Simulation summary

compound & symmetry & experiment & functional & remark & result \\
\hline
Na$_4$Au$_3$Ga & I4/mcm, tetragonal & - & G0W0 from r²SCAN & - & G0W0 electron lifetime at 2 eV 4.2 fs; G0W0 electron inelastic mean free path at 2 eV 2.9 nm; G0W0 electron inelastic mean free path at 5 eV 0.9 nm; G0W0 hole lifetime at 2 eV 3.9 fs; inelastic mean free path (IMFP) of 2 eV holes from G₀W₀ 1.8 nm \\
Li$_2$LaAu & Pmmn, orthorhombic & - & r²SCAN & - & calculated density 6.37 g/cm^3; energy above the convex hull of competing phases 30 meV atom⁻¹; density of states at the Fermi level 0.64 per eV per atom \\
MgCdZn2O4 & Pmn21 & - & HSE & - & computed E$_g$^dir 2.64 eV; computed SOC-corrected band gap 2.64 eV \\
Ga$_2$TeS$_2$ & I4$_1$md, tetragonal & - & rev-vdW-DF2 & - & calculated density 4.27 g/cm^3; energy above the convex hull of competing phases -13 meV atom⁻¹ \\
MgCrP$_2$O$_7$ & C2, monoclinic & - & HSE & the magnetic order is undecided & net magnetic moment μ 0.0 Bohr magnetons per atom \\
Sr3GaN3 & P63/m & - & r²SCAN & - & high-frequency dielectric constant 6.07; lowest zone-centre optical mode frequency 104 cm-1; ω$_{max}$(Γ) with LO–TO splitting 615 cm-1; ω$_{min}$ of the polar optical modes 139 cm-1; birefringence Δn at zero frequency 0.0764 \\
MgTe (magnesium telluride) & F-43m, cubic & MgTe (P63mc): volume = 33.00 Å³/atom (diffraction) & r²SCAN+rVV10, at 300 K with vibrations & - & equilibrium volume at 300 K (r2SCAN + phonons) 33.62 Å3/atom \\
NbTeSe & R3m, rhombohedral & - & r²SCAN, for the best-conducting or the mean polarisation & above a zero of ε1 at 0.68 eV that is too damped to count & energy of the lowest-lying plasmon mode for the most conducting or the mean polarization 7.56 eV \\
TiMo4 & R-3m & - & r²SCAN & - & net magnetic moment μ 0.0 Bohr magnetons per atom \\
pseudocubic Si$_3$P$_4$ & P-43m, cubic & - & r²SCANh & - & total (electronic + ionic) dielectric constant 12 \\
CuZn$_2$GaTe$_4$ & I-42m, tetragonal & - & r²SCAN+rVV10 & - & ΔH$_f$ -0.4 eV/atom \\
2H-CuAlO2 & P63/mmc & CuAlO2 (delafossite, R-3m): thermal conductivity = 3.5 W/(m K) (298 K) & HSE & - & HSE06 lattice thermal conductivity in the a direction at 300 K from the phonon BTE 51.42 W/m·K; κ$_{ph}$,b (300 K, HSE06 BTE) 51.42 W/m·K; c-axis κ$_l$ at T = 300 K obtained by solving the BTE at the HSE06 level 78.91 W/m·K; HSE06 BTE mean free path Λ$_{50}$ at 50% thermal conductivity accumulation at 300 K 77.0 nm; average isotopically pure lattice thermal conductivity at 300 K (BTE, HSE06) 61.83 W/m·K; four-phonon scattering rate normalized to the total rate for heat-carrying phonons at 300 K (BTE at the HSE06 level) 6.8 % \\